{"compound": "AlB2-type HfB2", "space_group": "P6/mmm", "system": "under uniaxial strain of -0.8% in the [0001] direction", "method": "DFT-LDA", "V/N [A^3/atom]": 9, "experiment": "unstrained HfB2 (P6/mmm): volume = 9.90 Å³/atom (diffraction)"}
{"compound": "In2BSb3", "space_group": "Imm2", "system": "under uniaxial strain of -2.4% in the [001] direction", "method": "PBE+D3(BJ)", "V/N [A^3/atom]": 28}
{"compound": "KCsO", "space_group": "F-43m", "system": "ε_biax = +0.8% in the (111) plane", "method": "MACE-MPA-0 (machine-learned potential)", "V/N [A^3/atom]": 27}
{"compound": "MgZnO2", "space_group": "Cm", "method": "GGA-PBEsol", "V/N [A^3/atom]": 12}
{"compound": "cattierite (CoS2)", "method": "GGA-PBEsol", "V/N [A^3/atom]": 13, "experiment": "volume = 14.16 Å³/atom (295 K, diffraction)"}
{"compound": "NbPb2LaO6", "space_group": "P4/mmm", "method": "GGA-PBEsol", "V/N [A^3/atom]": 16}
{"compound": "GaAgCd4O6", "space_group": "P2/m", "method": "GGA-PBE", "V/N [A^3/atom]": 13}
{"compound": "Pt4GeV", "space_group": "P-6m2", "system": "ε_biax = +2.4% in the (0001) plane", "method": "GGA-PBEsol", "V/N [A^3/atom]": 15}